compound  space group  system  theory  remark  result  measured
CsRbLiInH6  P3m1  -0.8% biaxial strain in the (0001) plane  DFT-HSE06  -  computed smallest direct gap 2.773 eV  -
BeZnTe2  Pmn21  -  PET-MAD-S 1.6+D3(BJ) (machine-learned potential)  -  volume 25.0 Å³/atom  -
CoPt₂NiSi₂  R3m  -0.75% biaxial strain in the (0001) plane  DFT-PBEsol  -  computed band gap 0.00 eV  -
MgLa₂TiO₆  C2/m  -  DFT-PBEsol  without LO-TO splitting  highest zone-center phonon frequency 715 cm-1  MgLa2TiO6 (P21/c): highest zone-centre phonon = 722.2 cm⁻¹ (powder, Raman)
CsRb2KH4  P4/mmm  -1.5% biaxial strain in the (001) plane  revTPSS  -  computed smallest direct gap 2.702 eV  -
Ag₃TiF₇  R3m  -2% uniaxial strain along [11-20]  DFT-PBEsol  -  lowest optical phonon at the zone centre (negative if imaginary) 43.58 cm⁻¹; mean electronic relative permittivity 3.976; long-wavelength refractive index (mean over directions) 1.994  -
Mg3Zn4S7  R3m  -  DFT-PBEsol  -  bulk modulus 68 GPa  -
Ba2BO3Br  P-3m1  -  HISS+SOC  -  volume 20.7 Å³/atom  -
Sr3Ca3SnS8  R-3m  -  DFT-PBEsol  -  volume 25.5 Å³/atom  -
MgYAlPb₂  P3m1  -  DFT-HSE06  -  bulk modulus 52 GPa  -
Pb₂SiGe₅  Cm  -  PET-OMAD-S (machine-learned potential)  -  volume 26.5 Å³/atom  -
ScAg2Sb  P4/mmm  -  DFT-HSE06  -  computed band gap 0.00 eV  -
In₂CuGa₃O₆  C2/m  +3% biaxial strain in the (001) plane  MACE-MPA-0 (machine-learned potential)  without LO-TO splitting  highest zone-center phonon frequency 558 cm-1  -
Ru3As7P5  P1  +3% uniaxial strain along [010]  DFT-PBEsol  doubtful  mean electronic relative permittivity 21.33; long-wavelength refractive index (mean over directions) 4.619  -
L1₂-ordered Pt₃Ag  -  +2.4% biaxial strain in the (001) plane  DFT (LDA)  -  lowest optical phonon at the zone centre (negative if imaginary) 106.2 cm⁻¹  -
MgYIr₂Ga₂  P-3m1  +1% biaxial strain in the (0001) plane  DFT-r2SCAN  -  volume 17.8 Å³/atom  -
Ga₃BP₃Sb  Amm2  -  DFT-HSE06  -  volume 19.8 Å³/atom  -
HfZr₂SSe₅  Cm  -  HSE06+D3  -  mean distance from Zr to its 6 nearest neighbours 2.661 Å; mean distance from Hf to its 6 nearest neighbours 2.639 Å  -
Cd₅SeTe₄  R3m  -3% biaxial strain in the (0001) plane  rev-vdW-DF2  -  computed band gap 0.16 eV  unstrained Cd5SeTe4 (alloy, F-43m): band gap = 1.43 eV (photoluminescence)
Sr₂AuGe  Amm2  -  rev-vdW-DF2  -  volume 29.9 Å³/atom  -
K2PtCl6-type Rb₂WCl₆  -  -  MS2  -  density of states within about 0.2 eV of the Fermi level 1.308 states/eV per atom  -
Ga2AlP2As  Imm2  +3% biaxial strain in the (010) plane  HSE12  -  computed smallest direct gap 2.330 eV  -
AuIrSe₂  R-3m  on the lattice of AuIrS2  DFT (LDA)  -  computed band gap 0.79 eV  -
CaLaCoCu  Amm2  -  DFT-PBEsol  -  elastic Debye temperature 230.7 K  -
SrCuZn  P4/nmm  -  r2SCAN+rVV10  -  volume 23.0 Å³/atom  -
RbKSb₂S₄  C2  -  DFT-PBEsol  -  lowest optical phonon at the zone centre (negative if imaginary) 42.27 cm⁻¹  -
Mg3Sn2Se5  R-3m  -  MACE-MPA-0 (machine-learned potential)  -  volume 23.9 Å³/atom  -
Cu₃Sc₃SiSe₈  P-4  -3.6% biaxial strain in the (001) plane, other dimensions held  r2SCANh  -  computed band gap 2.15 eV  -
Cd₂Sn₂SSe₃  P3m1  -  DFT-PBEsol  -  hole mass (harmonic mean over directions) 0.512 m_e  -
C40 chromium disilicide  P6₂22  -  evGW@r2SCAN  -  computed smallest direct gap 0.877 eV  smallest direct gap = 0.67 eV (optical absorption)
LaYMo2N6  Amm2  -0.75% biaxial strain in the (010) plane  DFT-PBEsol  -  lowest optical phonon at the zone centre (negative if imaginary) 85.26 cm⁻¹  -
Rb4HCl2Br  P2/m  +1% uniaxial strain along [100]  DFT-HSE06  -  lowest optical phonon at the zone centre (negative if imaginary) 35.62 cm⁻¹  -